First-principles data

When orthorhombic ZrCoNiZn [F222, No. 22] (under biaxial strain of +3% in the (110) plane) is calculated with LDA, the electronic density of states near the Fermi level (within about 0.2 eV) is 0.627 states/eV per atom and the average vF is 3.435 10⁵ m/s.

When monoclinic CaSeO3 [P21/c, No. 14] ((010) plane strained biaxially by +1.5%, remaining dimensions unchanged) is calculated with r²SCAN, the me* is 1.34 m0.

When InGaZnO4 [R3m] (+3% biaxial strain in the (11-20) plane) is calculated with GAM, the calculated band gap Eg is 1.06 eV. When unstrained InGaZnO4 (R-3m) is measured, the band gap is 3.27 eV (powder, optical gap).

When VGaF3 [Pm-3m] (-2% biaxial strain in the (001) plane) is calculated with HSE, the calculated band gap Eg is 1.67 eV.

When orthorhombic SnO [Pmn21, No. 31] (under biaxial strain of -0.5% in the (100) plane) is calculated with HSE06+D3(BJ), the calculated minimum direct band gap is 2.531 eV. Measurements on unstrained SnO (P4/nmm) find a smallest direct gap of 2.27 eV.

When orthorhombic VFe2Pd6 [Fmmm, No. 69] is calculated with r²SCAN (remark: doubtful), the volume is 14.3 Å^3/atom.

We ran r2SCAN+D3(BJ)-ATM on C2H6N4Se2 [P21/c] (at 4.5 GPa) and found that its me* is 1.84 m0.

When Si-III (uniaxial [001] strain of +2.4%) is calculated with WC, the E(ε) − E(0) is 5.204 meV/atom and the uniaxial stress (tension positive) is 3.822 GPa.

When cubic Y2Zr2S7 [Fd-3m, No. 227] is calculated with r²SCAN, the arithmetic mean of the Voigt and Reuss shear moduli is 30.89 GPa, the isotropic Young's modulus in the Voigt–Reuss–Hill (VRH) scheme is 82.47 GPa, the stiffness matrix element C11 is 142.6 GPa, the stiffness matrix element C12 is 53.46 GPa and the stiffness matrix element C44 is 24.08 GPa.

We ran PET-OMat-S (machine-learned potential) on monoclinic TiWNi2Si4 [P2/m, No. 10] and found that its softest optical mode frequency at q = 0 (negative if unstable) is 85.28 cm-1.

We ran SOGGA on TaCo2 [I41/amd] and found that its electronic density of states near the Fermi level (within about 0.4 eV) is 0.638 states/eV per atom.

We ran r²SCAN on tetragonal Nb2Rh2In [I4/mmm, No. 139] and found that its density is 9.991 g/cm³, its mean nearest-neighbour (NN) spacing is 2.722 Å, its cell length a is 3.229 Å, its unit-cell edge length c is 16.15 Å and its mean distance between the niobium site and the 14 closest atoms is 2.963 Å.

When tetragonal Rb2O8IBr [I-4m2, No. 119] is calculated with LDA, the volume is 17.1 Å^3/atom.

When monoclinic Al2Se3S2 [Cm, No. 8] (uniaxial [010] strain of +2%) is calculated with MGGAC, the harmonic average of the effective mass of holes over crystal directions is 1.322 m0.

We ran GGA-PBEsol on tetragonal V5CrRu4 [P4/mmm, No. 123] (remark: without LO-TO splitting) and found that its highest-frequency Γ mode without LO–TO splitting is 328 cm-1.

We ran r²SCAN on tetragonal BeCdSiO4 [I-4, No. 82] and found that its B0 is 120 GPa.

We ran B1WC on C4H12F4O2Se2Sn2 [P-1] (at 2 GPa) and found that its calculated band gap Eg is 4.69 eV.

When Zn2AuGaSe4 [Amm2] is calculated with MS1, the formation energy per atom is -0.42 eV/atom.

When orthorhombic CS2 [Pnma, No. 62] (at 1.5 GPa) is calculated with HSE06+D3, the cell length a is 8.383 Å, the b is 6.313 Å, the unit-cell edge length c is 5.437 Å, the density is 1.758 g/cm³, the mean nearest-neighbour (NN) spacing is 1.540 Å and the shortest S–neighbor distance in the first coordination shell is 1.540 Å. Experimentally, CS2 (phase not stated) at ambient pressure has a density of 1.5539 g/cm³ (157.5 K).

When rhombohedral Cr3Nb4N7 [R-3m, No. 166] (at 6 GPa) is calculated with r²SCAN, the volume is 9.9 Å^3/atom.

We ran LDA on NbAg3 [P4/nmm] (-0.5% uniaxial strain along [001]) and found that its volume is 16.3 Å^3/atom.

We ran BLYP on monoclinic Bi3RuFe2O9 [C2/m, No. 12] and found that its net magnetic moment μ is 0.59 Bohr magnetons per atom.

When trigonal Ta2TiSi2C5 [P3m1, No. 156] (ordering with P3m1 symmetry, 10% of pairs unlike) is calculated with PET-OMAD-S (machine-learned potential), the volume is 12.3 Å^3/atom.

When orthorhombic Nb2O5 [Pmma, No. 51] (under biaxial strain of -1% in the (001) plane) is calculated with r²SCAN, the cell length a is 7.292 Å, the b is 3.800 Å, the unit-cell edge length c is 6.220 Å, the density is 5.122 g/cm³, the mean nearest-neighbour (NN) spacing is 1.919 Å and the shortest O–neighbor distance in the first coordination shell is 1.900 Å. When unstrained Nb2O5 (phase not stated) is measured, the density is 4.548 g/cm³ (293 K).

We ran PET-OMAD-S (machine-learned potential) on monoclinic In4SiO8 [C2/m, No. 12] and found that its volume is 13.0 Å^3/atom.

We ran MS1 on CeRuSbO [P4/nmm] and found that its electronic density of states near the Fermi level (within about 0.2 eV) is 0.784 states/eV per atom, its spin polarisation in the vicinity of the Fermi level is 60.08 % and its maximum local spin moment is 0.797 μB.

We ran HSE on wurtzite AlP [P63mc] (-0.75% biaxial strain in the (0001) plane) and found that its calculated band gap Eg is 2.69 eV. In the lab, unstrained AlP (F-43m) shows a band gap of 2.45 eV (300 K, indirect).

We ran r²SCAN on monoclinic LiBGeS4 [C2, No. 5] and found that its formation energy per atom is -0.58 eV/atom.

When Ta3WCo8 [R3m] (spins ferromagnetic) is calculated with LDA, the net magnetic moment μ is 0.01 Bohr magnetons per atom.

When Cd5S4Se [I4/m] (+1% uniaxial strain along [001]) is calculated with MACE-MPA-0 (machine-learned potential), the volume is 21.5 Å^3/atom.

When cubic Sn3Sb4 [P-43m, No. 215] (at 2 GPa) is calculated with GGA-PBEsol, the electronic density of states near the Fermi level (within about 0.2 eV) is 0.192 states/eV per atom.

When monoclinic Mg4WTe3O16 [C2, No. 5] (under biaxial strain of -3% in the (001) plane) is calculated with r²SCAN, the me* is 0.63 m0.